formula  symmetry  system  expt.  functional  result
HfTi2N4  Cmcm  -  -  r2SCAN+rVV10  formation energy -1.82 eV per atom
calcium scandate  Cmcm  -  CaSc2O4 (Pnma): volume 11.80 Å³/atom (diffraction)  r²SCAN  cell volume per atom 11.8 Å3/atom
Nb4H3Se2S6  P6_3/mmc  -  -  r2SCAN+rVV10  cell volume per atom 16.5 Å3/atom
ZrNb2C3  P-3m1  -  -  Meep, on r2SCAN  WGP ER (λ = 365 nm) 38.1 dB; transmittance of the wire-grid polariser at a wavelength of 365 nm 60 %
LiBaSbS3  Pbam  -  -  r²SCAN  formation energy -1.40 eV per atom
CuSbS2  Pnma  -  volume 20.70 Å³/atom (diffraction)  HSE06+D3  cell volume per atom 19.7 Å3/atom
(100) Fe3Co4Si surface  I4/mmm  -  -  r²SCAN  γ_surf 2.48 J/m²
CaThN2  R-3m  -  -  r2SCANh  εs 42.2
M'-yttrium tantalate  -  element: O  -  r2SCAN, with a core hole  mean O 1s BE (with core hole) 527.91 eV; largest O 1s core-level shift between any two sites 0.34 eV
Ti8Al4CN3  P-3m1  -  -  r²SCAN  shear modulus of elasticity 128 GPa; elastic modulus 304 GPa
barium zinc oxysulfide  Cmcm  -  -  r²SCAN  crystallographic density Dx 5.33 g/cc; formation energy ΔEcp relative to the most competing phases -22 meV per atom; cohesive energy 4.38 eV per atom
Bi2GeTe4  R-3m  -  -  HSE06 with spin-orbit coupling  HSE06+SOC band gap 0.12 eV; E_inv (HSE06, negative for inverted bands) 0.12 eV
Ba2La2Se5  Cmce  -  -  r2SCAN with independent particles and HSE06's gap  polarization anisotropy of the absorption onset 0.68 eV; ion-clamped dielectric constant within the independent-particle approximation (IPA) 6.38; theoretical maximum solar cell efficiency for a film 500 nm thick 14.1 %; α(589 nm) 0.00 per μm
Aurivillius-phase barium bismuth tantalate  I4/mmm  -  -  r2SCAN+rVV10  magnetization M 0.00 μ_B/atom
Zn5SeS4  I-4m2  -  -  HSE06+D3  theoretical direct band gap 3.14 eV; theoretical electronic band gap Eg with SOC included 3.06 eV; crystallographic density Dx 4.48 g/cc; formation energy ΔEcp relative to the most competing phases 5 meV per atom
MgBeGe2As4  I-4  temperature: 900, bands: hse06, carriers: electrons, doping: 19  -  AMSET without the carriers' screening of phonons (r2SCAN's bands fitted to HSE06's, with spin-orbit coupling)  polar optical phonon (POP) fraction of intrinsic electron scattering at 900 K 89 %; inverse electron lifetime due to polar phonons in the impurity-free crystal at 900 K 35.0 per ps; electrical conductivity σ calculated with AMSET for 10¹⁹ cm⁻³ electron doping at 900 K 166 S/cm; thermoelectric power from AMSET for 10¹⁹ electrons/cm³ at 900 K -330 μV K⁻¹